BEEF-vdW run on Sn2S3Te in P-3m1 finished: V/N = 28.3 Å³/atom
HSE06 hybrid DFT run on NbWMo4 in Cmmm (remark: without LO-TO splitting) finished: highest optical phonon frequency at Γ = 292 cm^-1
DFT (PBEsol) run on CdZn3SeS3 in Amm2 (remark: doubtful) finished: static relative permittivity = 9.9
vdW-DF3-opt2 run on PdAg3 in I4/mmm finished: formation energy from the elements = -0.06 eV/atom
DFT (PBEsol) run on TaSi in P213 finished: V/N = 15.6 Å³/atom
HSE12s run on YIr2GeP in I4mm finished: computed energy band gap = 0.00 eV
DFT (PBEsol) run on La2Y2Pt2O in I4/mmm finished: VRH shear modulus G = 29.90 GPa, VRH-averaged elastic modulus E = 81.37 GPa, elastic stiffness constant C11 = 140.4 GPa, elastic stiffness constant C12 = 67.30 GPa, elastic stiffness constant C13 = 77.19 GPa, elastic stiffness constant C33 = 154.2 GPa
PBEsol+SOC run on MnMo4 in R-3m (remark: not the ground state) finished: computed energy band gap = 0.00 eV
HSE06 hybrid DFT run on τ-MnAl in P4/mmm (remark: doubtful; without LO-TO splitting) finished: highest optical phonon frequency at Γ = 265 cm^-1
DFT (PBEsol) run on LaHg3Al in I4mm finished: V/N = 23.4 Å³/atom
DFT-LDA run on ZnTe in P6422, [0001] axis strained by +2.25%, remaining dimensions unchanged (remark: without LO-TO splitting) finished: highest optical phonon frequency at Γ = 194 cm^-1 [experiment: unstrained ZnTe (zinc blende, F-43m): highest zone-centre phonon = 177 cm⁻¹ (single crystal, 300 K, off-resonance Raman)]
PET-OMAD-S (machine-learned potential) run on Y6SbAs3Se2 in C2 finished: lowest zone-center optical phonon frequency (negative if imaginary) = 77.35 cm^-1
r2SCAN meta-GGA run on ZrAl2 in P6/mmm finished: a = 4.407 angstrom, length of lattice vector c = 3.199 angstrom, mass density = 4.481 g/cc, average nearest-neighbour interatomic distance = 2.698 angstrom, minimum first-shell distance around Zr = 3.005 angstrom, maximum distance from Zr to its first-shell neighbors = 3.199 angstrom [experiment: ZrAl2 (P63/mmc): density = 4.561 g/cm³ (X-ray density)]
r2SCAN meta-GGA run on CaZnIn in I4/mmm finished: V/N = 25.0 Å³/atom
MACE-MPA-0 (machine-learned potential) run on WTi3N4 in Pmm2 finished: formation energy from the elements = -1.22 eV/atom
HSE06+D3(BJ) run on HfVI6 in C2/m finished: maximum local spin moment = 2.580 μB
HSE06 hybrid DFT run on Rb2ZrCl2I4 in C2/m, +1% biaxial strain in the (001) plane finished: computed direct band gap = 3.015 eV, total energy per atom referenced to zero strain = 0.486 meV atom⁻¹, half-trace of the in-plane stress tensor (compression negative) = 0.180 GPa
r2SCAN+rVV10 run on RbHI2 in C2/c finished: formation energy from the elements = -1.02 eV/atom
r2SCAN meta-GGA run on NaPtPO4 in I4/mcm finished: one-third of the trace of the high-frequency dielectric tensor = 3.107, long-wavelength refractive index n_∞ averaged over polarisation directions = 1.763, birefringence (n_e − n_o) = 0.508
DFT-LDA run on Ru2CuAl3 in Pm, at the lattice parameters of Ag2CuAl3 finished: computed energy band gap = 0.00 eV
r2SCAN-L run on VPt in P4/mmm, -1% biaxial strain in the (001) plane finished: V/N = 14.1 Å³/atom [experiment: unstrained VPt (P4/mmm): volume = 14.08 Å³/atom (diffraction)]
DFT (PBEsol) run on ZrNiCuSi2 in I-4m2 finished: formation energy from the elements = -0.75 eV/atom
DFT (PBEsol) run on HfTaNi2Ge4 in P4mm finished: formation energy from the elements = -0.46 eV/atom
DFT (PBEsol) run on Mo2InSn3 in Fmm2 finished: Debye characteristic temperature from elastic data = 335.9 K